DFT results

Task: estimate the rigid-ion Morse (force field) result for BaSr2NiSi2O8 (P-3m1, no. 164).
Answer: volume 13.5 Å³ per atom

Task: estimate the MACE-MPA-0 (machine-learned potential) result for cubic ReO3 (Pm-3m, no. 221) (uniaxial strain ε = +0.5% along [111]).
Answer: volume 13.6 Å³ per atom
Measurements on unstrained ReO3 (Pm-3m) find a volume of 13.02 Å³/atom (diffraction).